Benchmark for NiO (R-3m)

Bulk modulus: calculated: PBEsol+U 225.7 GPa; CHGNet 0.3.0 (machine-learned potential) 136.8 GPa; SevenNet-l3i5 (machine-learned potential) 159 GPa; MACE-MPA-0 (machine-learned potential) 199.2 GPa; AM05 224.2 GPa; PBE+U 196.9 GPa; WC 217.1 GPa; PBEsol 223.8 GPa; LDA 253.1 GPa; rigid-ion Morse (force field) 193.2 GPa; r2SCAN 218.6 GPa; PET-OMat-S (machine-learned potential) 177.7 GPa; PBE 195.1 GPa | measured: 173.3 GPa (trigonal, single crystal, 296 K, adiabatic, Hill average, ultrasonic pulse); 170.99 GPa (trigonal, single crystal, 296 K, isothermal, Hill average, ultrasonic pulse); 203 GPa (powder, synchrotron x-ray diffraction to 8 GPa); 173.7 GPa (298 K, Voigt-Reuss-Hill average of measured pseudocubic elastic constants)
Formation energy: calculated: PBEsol -0.689 eV/atom; r2SCAN -1.204 eV/atom; SCAN+rVV10 -1.399 eV/atom; LDA -0.796 eV/atom; BLYP -0.782 eV/atom; PBE -0.596 eV/atom; HSE06 -1.486 eV/atom | measured: -239.7 kJ/mol, or -1.242 eV/atom (formation enthalpy, powder, 298 K, experimental value from Kubaschewski's thermochemical tables)